We ran r2SCAN on the (001) surface plane of beta-sodium thioantimonate (7.1 Å thin film) and found that its electron affinity χ is 4.00 eV.
When a film, in (010) orientation, of MgZn2S3 (approx. thickness: 12 Å, orientation: {110} (parent cubic basis), substitution: Se for outermost S) is calculated with PBE0@PBE, the electron affinity χ is 2.65 eV.
We ran HSE06@PBE on a two-dimensional (2D) nanosheet of Hg2GeO4 in Fddd, No. 70 (2-layer slab) and found that its electron affinity χ is 4.27 eV.
When the (11-20) surface of CdHgS2 in R3m (4.1 Å film) is calculated with PBE, the electron affinity χ is 4.05 eV.
We ran RPBE on the (100) surface plane of BaZnPF in P4/nmm, No. 129 (8.3 Å thin film) and found that its electron affinity χ is 2.43 eV.
When the (11-20) surface plane of wurtzite gallium phosphide in P6_3mc, No. 186 (5.8 Å thin film) is calculated with WC, the electron affinity χ is 4.52 eV. Measurements on GaP (zincblende, F-43m) find an electron affinity of 3.8 eV (298 K).
When the (110) surface plane of rocksalt lead selenide (11.0 Å thin film) is calculated with WC, the electron affinity χ is 4.28 eV. As measured, PbSe (Fm-3m) has an electron affinity of 4.2 eV.
When the (100) surface of CsCNS in Pnma (11.9 Å film) is calculated with PBE, the electron affinity χ is 1.31 eV.
When the (100) surface of beta-Ga2O3 in C2/m (6.0 Å film) is calculated with HSE06@PBE, the electron affinity χ is 4.42 eV. Measurements on the (100) surface of Ga2O3 (C2/m) find an electron affinity of 4 eV (single crystal, (100) face, photoemission spectroscopy).
We ran PBE+D3 on a sheet of gamma-InSe in R3m (1 layer) and found that its electron affinity χ is 4.38 eV. When InSe (layered, R3m) is measured, the electron affinity is 4.45 eV (few layers).
We ran PBEsol on the (010) surface of SnSi5 in Imm2 (17.8 Å film, hydrogen-capped) and found that its electron affinity χ is 3.85 eV.
We ran PBE+D3(BJ) on a sheet of AgGaBr4 in C2/m (1 layer) and found that its electron affinity χ is 4.60 eV.
When the (10-10) surface plane of 4H-silicon carbide (8.1 Å film with H-terminated surfaces) is calculated with AM05, the electron affinity χ is 2.27 eV.
When a film, in (100) orientation, of BaHCl (barium hydride chloride) (with a thickness of about 9 Å) is calculated with PBEsol, the electron affinity χ is 1.30 eV.
When the (110) surface of GeSiO4 in C2221 (15.0 Å film) is calculated with PBE, the electron affinity χ is 4.39 eV.
We ran rev-vdW-DF2 on a two-dimensional (2D) nanosheet of sudovikovite (platinum diselenide) (2-layer slab) and found that its electron affinity χ is 4.83 eV.
When a two-dimensional (2D) nanosheet of ordered InTe0.5Se0.5 is calculated with LAK (remark: doubtful), the electron affinity χ is 3.81 eV.
When the (0001) surface plane of hexagonal gadolinium oxide in P-3m1, No. 164 (17.5 Å thin film) is calculated with PBEsol, the electron affinity χ is 2.85 eV. Experiment gives Gd2O3 (Ia-3) an electron affinity of 2.5 eV.
When a two-dimensional (2D) nanosheet of ZrSSe in P3m1, No. 156 (5-layer slab) is calculated with HSE06@PBE (remark: doubtful), the electron affinity χ is 5.02 eV.
When the (11-20) surface plane of ordered In0.5Al0.5P0.5As0.5 in R3m, No. 160 (6.2 Å thin film) is calculated with PBEsol, the electron affinity χ is 4.81 eV.
We ran HSE06@PBE on the (11-20) surface plane of In3P2As in P3m1, No. 156 (8.3 Å thin film) and found that its electron affinity χ is 3.65 eV.
When the (001) surface plane of WRuO4 in P-42_1m, No. 113 (5.7 Å thin film) is calculated with PBEsol, the electron affinity χ is 4.89 eV.
When the (110) surface plane of Na2ClF in P4/mmm, No. 123 (8.0 Å thin film) is calculated with PBE, the electron affinity χ is 1.74 eV.
We ran HSE06 on the (11-20) surface plane of MgPbSSe in R3m, No. 160 (4.0 Å thin film) and found that its electron affinity χ is 2.61 eV.
We ran LDA on the (010) surface of Cd4S3Se in Cm (10.6 Å film) and found that its electron affinity χ is 4.74 eV.
When the (010) surface plane of In2AlPAs2 in Imm2, No. 44 (18.7 Å thin film) is calculated with HSE06@PBE, the electron affinity χ is 3.76 eV.
We ran r2SCAN on the (001) surface of moganite (SiO2) in C2/c (10.3 Å film) and found that its electron affinity χ is 4.40 eV. In experiments on SiO2 (phase not stated), the electron affinity is 0.9 eV.
When the (100) surface of Ga3Al2AsSb4 in Imm2 (4.3 Å film) is calculated with LDA, the electron affinity χ is 4.17 eV.
When the (11-20) surface plane of SrZn2Sb2 in P-3m1, No. 164 (6.7 Å thin film) is calculated with r2SCAN, the electron affinity χ is 3.21 eV.
We ran PBEsol on the (110) surface of Cs2NaFeF6 in Fm-3m (9.2 Å film) and found that its electron affinity χ is 4.83 eV.
When the (001) surface plane of Hg2P3Cl in C2/c, No. 15 (7.5 Å thin film) is calculated with PBEsol (remark: doubtful: a missing or small moment may come from starting with too little spin, or none), the electron affinity χ is 5.23 eV.
We ran r2SCAN+rVV10 on a sheet of GeAsSe in Pnna (1 layer) and found that its electron affinity χ is 3.73 eV.